{"compound": "C15 yttrium dialuminide", "method": "r²SCAN0", "isotropic shear modulus [GPa]": 78.1, "isotropic Young's modulus [GPa]": 181, "isotropic Poisson's ratio": 0.160, "elastic constant C11 [GPa]": 202, "elastic constant C12 [GPa]": 31.9, "elastic constant C13 [GPa]": 31.9, "experiment": "C11 171 GPa"}
{"compound": "YAG (Y3Al5O12)", "space_group": "Ia-3d", "method": "revPBE+D3", "isotropic shear modulus [GPa]": 106, "isotropic Young's modulus [GPa]": 264, "isotropic Poisson's ratio": 0.249, "elastic constant C11 [GPa]": 314, "elastic constant C12 [GPa]": 106, "elastic constant C13 [GPa]": 106, "experiment": "shear modulus 113 GPa, Young's modulus 300 GPa (ceramic), Poisson's ratio 0.252, C11 333.2 GPa (ultrasonic velocities), C12 110.7 GPa (garnet, single crystal, 298 K)"}
{"compound": "tetragonal trinickel phosphide", "method": "BLYP", "isotropic shear modulus [GPa]": 37.8, "isotropic Young's modulus [GPa]": 105, "isotropic Poisson's ratio": 0.394, "elastic constant C11 [GPa]": 201, "elastic constant C12 [GPa]": 150, "elastic constant C13 [GPa]": 144}
{"compound": "olivine magnesium orthosilicate", "method": "r²SCAN+D3", "isotropic shear modulus [GPa]": 86.7, "isotropic Young's modulus [GPa]": 215, "isotropic Poisson's ratio": 0.237, "elastic constant C11 [GPa]": 212, "elastic constant C12 [GPa]": 75.8, "elastic constant C13 [GPa]": 72.3, "experiment": "shear modulus 80 GPa (olivine), Young's modulus 201.39 GPa (forsterite), Poisson's ratio 0.247 (forsterite, polycrystal, 298 K, nonporous synthetic aggregate)"}
{"compound": "B1 strontium telluride", "method": "rVV10", "isotropic shear modulus [GPa]": 21.2, "isotropic Young's modulus [GPa]": 52.7, "isotropic Poisson's ratio": 0.245, "elastic constant C11 [GPa]": 82.0, "elastic constant C12 [GPa]": 10.8, "elastic constant C13 [GPa]": 10.8}
{"compound": "half-Heusler titanium cobalt antimonide", "method": "HSE06+D3", "isotropic shear modulus [GPa]": 98.3, "isotropic Young's modulus [GPa]": 250, "isotropic Poisson's ratio": 0.272, "elastic constant C11 [GPa]": 341, "elastic constant C12 [GPa]": 104, "elastic constant C13 [GPa]": 104, "experiment": "Young's modulus 196 GPa (sound velocities)"}
{"compound": "rock-salt europium sulfide", "method": "optB88-vdW", "isotropic shear modulus [GPa]": 41.1, "isotropic Young's modulus [GPa]": 99.3, "isotropic Poisson's ratio": 0.209, "elastic constant C11 [GPa]": 150, "elastic constant C12 [GPa]": 10.5, "elastic constant C13 [GPa]": 10.5, "experiment": "C11 130 GPa (ultrasonic velocity), C12 11 GPa (ultrasonic velocity)"}
{"compound": "skutterudite PrRu4P12", "method": "rVV10", "isotropic shear modulus [GPa]": 96.3, "isotropic Young's modulus [GPa]": 238, "isotropic Poisson's ratio": 0.235, "elastic constant C11 [GPa]": 274, "elastic constant C12 [GPa]": 87.0, "elastic constant C13 [GPa]": 87.0}
{"compound": "hexagonal tantalum diboride", "method": "AM05", "isotropic shear modulus [GPa]": 218, "isotropic Young's modulus [GPa]": 535, "isotropic Poisson's ratio": 0.225, "elastic constant C11 [GPa]": 637, "elastic constant C12 [GPa]": 145, "elastic constant C13 [GPa]": 217, "experiment": "shear modulus 228 GPa (powder), Young's modulus 551 GPa"}
{"compound": "halite (sodium chloride)", "method": "r²SCAN+D3", "isotropic shear modulus [GPa]": 18.4, "isotropic Young's modulus [GPa]": 45.7, "isotropic Poisson's ratio": 0.244, "elastic constant C11 [GPa]": 66.6, "elastic constant C12 [GPa]": 11.3, "elastic constant C13 [GPa]": 11.3, "experiment": "shear modulus 14.69 GPa (rock salt, 297 K, Hill average from single-crystal constants, resonance), Young's modulus 41.07 GPa, Poisson's ratio 0.252 (rock salt, 295 K, Hill average of measured single-crystal constants, ultrasonic pulse), C11 48.7 GPa (cubic, single crystal, 298 K), C12 12.4 GPa (rock-salt, single crystal, 298 K)"}
{"compound": "Tl3AsSe3", "space_group": "R3m", "method": "hybrid DFT (HSE06)", "isotropic shear modulus [GPa]": 3.53, "isotropic Young's modulus [GPa]": 9.74, "isotropic Poisson's ratio": 0.379, "elastic constant C11 [GPa]": 18.9, "elastic constant C12 [GPa]": 10.8, "elastic constant C13 [GPa]": 11.1, "experiment": "C11 33.9 GPa (acoustic velocity)"}
{"compound": "zinc-blende cadmium telluride", "method": "SCAN", "isotropic shear modulus [GPa]": 14.7, "isotropic Young's modulus [GPa]": 39.2, "isotropic Poisson's ratio": 0.337, "elastic constant C11 [GPa]": 52.2, "elastic constant C12 [GPa]": 34.2, "elastic constant C13 [GPa]": 34.2, "experiment": "shear modulus 14.2 GPa, Young's modulus 36.5 GPa (polycrystal, 298 K, hot-pressed Irtran), Poisson's ratio 0.4, C11 53.5 GPa (300 K), C12 36.7 GPa (cubic)"}
{"compound": "tetragonal BaFeSi4O10", "space_group": "P4/ncc, no. 130", "method": "PBE+U", "isotropic shear modulus [GPa]": 27.1, "isotropic Young's modulus [GPa]": 73.2, "isotropic Poisson's ratio": 0.349, "elastic constant C11 [GPa]": 160, "elastic constant C12 [GPa]": 79.2, "elastic constant C13 [GPa]": 51.4}
{"compound": "epsilon-iron monosilicide", "space_group": "P2_13, no. 198", "method": "BLYP", "isotropic shear modulus [GPa]": 112, "isotropic Young's modulus [GPa]": 276, "isotropic Poisson's ratio": 0.234, "elastic constant C11 [GPa]": 287, "elastic constant C12 [GPa]": 116, "elastic constant C13 [GPa]": 116, "experiment": "shear modulus 116.5 GPa (ultrasonic interferometry with synchrotron X-rays), Young's modulus 310 GPa, C11 316.7 GPa (single crystal, 300 K), C12 112.9 GPa (single crystal, 292.8 K, ultrasonic pulse-echo)"}
{"compound": "α-BeH2", "space_group": "Ibam", "method": "r²SCAN+D3", "isotropic shear modulus [GPa]": 28.2, "isotropic Young's modulus [GPa]": 64.2, "isotropic Poisson's ratio": 0.138, "elastic constant C11 [GPa]": 57.1, "elastic constant C12 [GPa]": 3.2, "elastic constant C13 [GPa]": 3.6}
{"compound": "rutile manganese(II) fluoride", "method": "r²SCAN+rVV10", "isotropic shear modulus [GPa]": 26.3, "isotropic Young's modulus [GPa]": 72.4, "isotropic Poisson's ratio": 0.377, "elastic constant C11 [GPa]": 105, "elastic constant C12 [GPa]": 92.7, "elastic constant C13 [GPa]": 82.2, "experiment": "shear modulus 29.99 GPa (rutile, 293 K, Hill average of single-crystal constants, pulse ultrasonic), Poisson's ratio 0.341 (rutile, 300 K, Hill average of single-crystal constants, pulse ultrasonic), C11 103 GPa (rutile, single crystal, ultrasonic light diffraction), C12 79.7 GPa (295 K, average of earlier room-temperature measurements), C13 70.9 GPa (295 K, average of earlier room-temperature measurements)"}
{"compound": "alpha-scandium", "method": "MS2", "isotropic shear modulus [GPa]": 39.1, "isotropic Young's modulus [GPa]": 96.0, "isotropic Poisson's ratio": 0.228, "elastic constant C11 [GPa]": 113, "elastic constant C12 [GPa]": 43.5, "elastic constant C13 [GPa]": 24.8, "experiment": "shear modulus 29.1 GPa (hexagonal), Young's modulus 75.2 GPa (α, hcp, 300 K), Poisson's ratio 0.268 (single crystal, Hill average of measured single-crystal constants), C11 99.3 GPa (single crystal), C12 39.7 GPa (single crystal), C13 29.4 GPa (hcp, single crystal, 298 K)"}
{"compound": "ScF3", "space_group": "Pm-3m", "method": "revTPSS", "isotropic shear modulus [GPa]": 41.8, "isotropic Young's modulus [GPa]": 109, "isotropic Poisson's ratio": 0.304, "elastic constant C11 [GPa]": 245, "elastic constant C12 [GPa]": 16.3, "elastic constant C13 [GPa]": 16.3}
{"compound": "Ca4GdO(BO3)3", "space_group": "Cm", "method": "AM05", "isotropic shear modulus [GPa]": 42.0, "isotropic Young's modulus [GPa]": 110, "isotropic Poisson's ratio": 0.315, "elastic constant C11 [GPa]": 162, "elastic constant C12 [GPa]": 62.8, "elastic constant C13 [GPa]": 76.7}
{"compound": "orthorhombic BaV2O6·H2O", "space_group": "P2_12_12_1, no. 19", "method": "vdW-DF2", "isotropic shear modulus [GPa]": 16.5, "isotropic Young's modulus [GPa]": 42.4, "isotropic Poisson's ratio": 0.285, "elastic constant C11 [GPa]": 60.4, "elastic constant C12 [GPa]": 28.1, "elastic constant C13 [GPa]": 23.8}
{"compound": "rock-salt vanadium nitride", "method": "r²SCAN0", "isotropic shear modulus [GPa]": 211, "isotropic Young's modulus [GPa]": 503, "isotropic Poisson's ratio": 0.193, "elastic constant C11 [GPa]": 648, "elastic constant C12 [GPa]": 85.7, "elastic constant C13 [GPa]": 85.7, "experiment": "shear modulus 142 GPa (NaCl type), Young's modulus 357 GPa (NaCl type); VN (Fm-3m): Poisson's ratio 0.256 (film, VRH average of measured elastic constants), C11 533 GPa (film, line-focus acoustic microscopy), C12 135 GPa (film, line-focus acoustic microscopy)"}
{"compound": "zinc-blende cadmium selenide", "method": "vdW-DF3-opt2", "isotropic shear modulus [GPa]": 14.1, "isotropic Young's modulus [GPa]": 38.6, "isotropic Poisson's ratio": 0.369, "elastic constant C11 [GPa]": 59.4, "elastic constant C12 [GPa]": 43.8, "elastic constant C13 [GPa]": 43.8, "experiment": "CdSe (F-43m): Young's modulus 53 GPa (film, on GaSb (211)B substrate, nanoindentation); CdSe (P63mc): shear modulus 15.3 GPa, Poisson's ratio 0.37"}
{"compound": "cubic ErPdBi", "space_group": "F-43m, no. 216", "method": "DFT (r2SCAN)", "isotropic shear modulus [GPa]": 42.7, "isotropic Poisson's ratio": 0.297, "elastic constant C11 [GPa]": 143, "elastic constant C12 [GPa]": 65.0, "elastic constant C13 [GPa]": 65.0, "elastic constant C33 [GPa]": 143}
{"compound": "CdSiP2", "space_group": "I-42d", "method": "revPBE+D3", "isotropic shear modulus [GPa]": 38.2, "isotropic Young's modulus [GPa]": 99.8, "isotropic Poisson's ratio": 0.305, "elastic constant C11 [GPa]": 126, "elastic constant C12 [GPa]": 63.7, "elastic constant C13 [GPa]": 71.6}
{"compound": "C15 NbCr2", "space_group": "Fd-3m, no. 227", "method": "revTPSS", "isotropic shear modulus [GPa]": 67.1, "isotropic Young's modulus [GPa]": 185, "isotropic Poisson's ratio": 0.376, "elastic constant C11 [GPa]": 324, "elastic constant C12 [GPa]": 211, "elastic constant C13 [GPa]": 211, "experiment": "shear modulus 79.6 GPa (experiment quoted from Chu et al. 1995), Young's modulus 220 GPa (Laves), Poisson's ratio 0.34 (experiment quoted from Chu et al. 1995)"}
{"compound": "rock-salt CaSe", "space_group": "Fm-3m", "method": "optB86b-vdW", "isotropic shear modulus [GPa]": 35.4, "isotropic Young's modulus [GPa]": 86.5, "isotropic Poisson's ratio": 0.222, "elastic constant C11 [GPa]": 120, "elastic constant C12 [GPa]": 17.9, "elastic constant C13 [GPa]": 17.9}
{"compound": "spodumene (LiAlSi2O6)", "method": "B3LYP", "isotropic shear modulus [GPa]": 76.4, "isotropic Young's modulus [GPa]": 193, "isotropic Poisson's ratio": 0.262, "elastic constant C11 [GPa]": 212, "elastic constant C12 [GPa]": 83.6, "elastic constant C13 [GPa]": 105, "experiment": "shear modulus 72 GPa (spodumene, single crystal, 298 K, isotropic average), Poisson's ratio 0.26 (spodumene, isotropic Voigt-Reuss-Hill average from single-crystal elastic constants); LiAlSi2O6 (keatite type, P41212): Young's modulus 118 GPa (ceramic)"}
{"compound": "orthorhombic zinc monoantimonide", "method": "HSE06+D3", "isotropic shear modulus [GPa]": 37.0, "isotropic Young's modulus [GPa]": 92.9, "isotropic Poisson's ratio": 0.255, "elastic constant C11 [GPa]": 113, "elastic constant C12 [GPa]": 37.4, "elastic constant C13 [GPa]": 37.7, "experiment": "shear modulus 30.6 GPa (polycrystal, 295 K, from ultrasonic speeds and density), Young's modulus 80.6 GPa (single crystal, 300 K, Hill average of ultrasonic elastic constants), Poisson's ratio 0.253 (single crystal, 300 K, Hill average of ultrasonic elastic constants)"}
{"compound": "wurtzite cadmium sulfide", "method": "r²SCANh", "isotropic shear modulus [GPa]": 17.3, "isotropic Young's modulus [GPa]": 47.5, "isotropic Poisson's ratio": 0.372, "elastic constant C11 [GPa]": 86.4, "elastic constant C12 [GPa]": 53.3, "elastic constant C13 [GPa]": 45.7, "experiment": "shear modulus 15 GPa (hexagonal, polycrystal, 293 K), Young's modulus 45 GPa, Poisson's ratio 0.38 (hexagonal, polycrystal, 293 K), C11 84.31 GPa (hexagonal, single crystal, 298 K), C12 58.1 GPa (wurtzite, 300 K), C13 48 GPa (greenockite, single crystal)"}
{"compound": "Nb2CAs MAX phase", "method": "r²SCAN+rVV10", "isotropic shear modulus [GPa]": 132, "isotropic Young's modulus [GPa]": 331, "isotropic Poisson's ratio": 0.250, "elastic constant C11 [GPa]": 356, "elastic constant C12 [GPa]": 122, "elastic constant C13 [GPa]": 165}
{"compound": "orthorhombic dicalcium cuprate (Ca2CuO3)", "space_group": "Immm, no. 71", "method": "DFT-PBE", "isotropic shear modulus [GPa]": 60.5, "isotropic Young's modulus [GPa]": 154, "isotropic Poisson's ratio": 0.269, "elastic constant C11 [GPa]": 172, "elastic constant C12 [GPa]": 29.7, "elastic constant C13 [GPa]": 45.9}
{"compound": "α-cesium chloride", "space_group": "Pm-3m, no. 221", "method": "r²SCAN0", "isotropic shear modulus [GPa]": 11.0, "isotropic Young's modulus [GPa]": 27.7, "isotropic Poisson's ratio": 0.254, "elastic constant C11 [GPa]": 38.0, "elastic constant C12 [GPa]": 9.1, "elastic constant C13 [GPa]": 9.1, "experiment": "shear modulus 10 GPa (cubic, 293 K, polycrystal average from single-crystal data), Young's modulus 25 GPa (cubic, 293 K, polycrystal average from single-crystal data), Poisson's ratio 0.27 (cubic, polycrystal, 293 K), C11 36.44 GPa (single crystal, 298 K), C12 9.2 GPa (single crystal, 293 K, ultrasonic)"}